DFT results

Calculations on CaGeO3 wollastonite with DD-r2SCANH with spin-orbit coupling yield a calculated energy gap of 7.32 eV.
Calculations on LiSrGaH6 (P-31c) with HSE yield a calculated energy gap of 2.44 eV.
With DD-RSH-CAM with spin-orbit coupling, we obtain for InTeI (P3m1) a calculated energy gap of 1.96 eV.
Calculations on KCaI3 (Cmcm) with G0W0 with spin-orbit coupling yield a calculated energy gap of 5.95 eV.
With HSE, we obtain for BiCuSeCl2 (Cmcm) a calculated energy gap of 1.70 eV. In experiments on BiCuSeCl2 (Pnma), the band gap is 1.33 eV (powder, 300 K, diffuse reflectance).
With DD-r2SCANH with spin-orbit coupling, we obtain for SrLuCuTe3 (Cmcm) a calculated energy gap of 1.27 eV.
With HSE06 with spin-orbit coupling, we obtain for Ge2TeSe (R3m) a calculated energy gap of 0.36 eV.
Calculations on gamma′-GaSe (R-3m) with DD-r2SCANH with spin-orbit coupling yield a calculated energy gap of 2.05 eV. Measurements on GaSe (hexagonal) find a band gap of 2.03 eV (298 K).
Calculations on NaGeNS (Pmn21) with HSE yield a calculated energy gap of 1.61 eV.
Calculations on SrPbI4 (Pmc21) with HSE yield a calculated energy gap of 3.25 eV.
Calculations on CsCuSe (Cmcm) with DD-r2SCANH with spin-orbit coupling yield a calculated energy gap of 3.38 eV.
With HSE, we obtain for Sr2CrOsO6 (R-3) a calculated energy gap of 2.25 eV.
Calculations on Tl2HgSnTe4 (I-42m) with r2SCAN+rVV10 yield a calculated energy gap of 0.22 eV.
Calculations on montroydite (HgO) with HSE yield a calculated energy gap of 2.39 eV. When it is measured, the band gap is 2.19 eV (powder, photoconductivity).
Calculations on NaAlTe2 (I-42d) with DD-RSH-CAM with spin-orbit coupling yield a calculated energy gap of 3.53 eV.
With r²SCAN, we obtain for Zn2(SO4)S (I-42d) a calculated energy gap of 4.12 eV.